DFT results

Calculations on Mn2Ti2O7 (C2/m) with PBE+U yield a net magnetization of 0.00 μ_B/atom.

Calculations on η-carbide CMn3W3 with PBE yield a net magnetization of 0.17 μ_B/atom.

Calculations on FePt (Pm-3m) with PBE (remark: not the ground state) yield a net magnetization of 1.73 μ_B/atom. As measured, FePt (P4/mmm) has a saturation moment per atom of 1.7 μB (magnetization).

With PW91, we obtain for a two-dimensional (2D) nanosheet of SSeV (+1% biaxial strain in its plane) a net magnetization of 0.33 μ_B/atom.

With PBE, we obtain for Co2IrNi (P-6m2) (on the lattice of FeCo2Ni) a net magnetization of 1.05 μ_B/atom.

Calculations on B4CoFeNi2 (Cm) with LDA (VWN) yield a net magnetization of 0.11 μ_B/atom.

Calculations on CaCuF6Mn (P-31c) with PBE+U yield a net magnetization of 0.44 μ_B/atom.

Calculations on FeMnNi6 (P4/mmm) (+2% uniaxial strain along [001]) with PBE yield a net magnetization of 1.20 μ_B/atom.

With PBE, we obtain for Ba2F2Ni2OS2 (I4/mmm) a net magnetization of 0.20 μ_B/atom.

With SCAN, we obtain for Co2Ni2SiGe (P3m1) a net magnetization of 0.34 μ_B/atom.

With HSE06, we obtain for O6RuSnSr2 (I4/m) a net magnetization of 0.20 μ_B/atom.

With PBE+U, we obtain for CoGe5O14Sr3 (P321) a net magnetization of 0.13 μ_B/atom.

With PBEsol, we obtain for half-Heusler BiDyPt (+1.2% biaxial strain in the (001) plane) a net magnetization of 1.61 μ_B/atom.

With PBE, we obtain for CoFe2Ni2Pt5 (P4mm) a net magnetization of 1.08 μ_B/atom.

Calculations on FeGeSi (Fmmm) with revPBE yield a net magnetization of 0.00 μ_B/atom.

Calculations on FeLa2Rh2Zn (Pnma) with PBE yield a net magnetization of 0.00 μ_B/atom.

With BLYP, we obtain for FeNiPdPt (Pmmm) (-3.6% biaxial strain in the (010) plane) a net magnetization of 1.12 μ_B/atom.

With rVV10, we obtain for 1T-S2V a net magnetization of 0.19 μ_B/atom.

Calculations on spinel Ga2MnO4 with RPBE (remark: not the ground state) yield a net magnetization of 0.71 μ_B/atom.

With PBEsol, we obtain for CoFe2Ni3Pd2 (C2/m) (-0.8% biaxial strain in the (010) plane) a net magnetization of 1.26 μ_B/atom.

With PBEsol, we obtain for a two-dimensional (2D) nanosheet of BrCrO (-3% biaxial strain in its plane) a net magnetization of 1.00 μ_B/atom.

Calculations on Al2BiFeO6 (R3) with PBE (remark: not the ground state) yield a net magnetization of 0.50 μ_B/atom.

With r2SCAN, we obtain for a two-dimensional (2D) nanosheet of Cl6CrV (+1% uniaxial strain in its plane, at right angles to a shortest lattice vector) a net magnetization of 0.62 μ_B/atom.

With SCAN, we obtain for Fe2IP (P-6m2) a net magnetization of 1.33 μ_B/atom.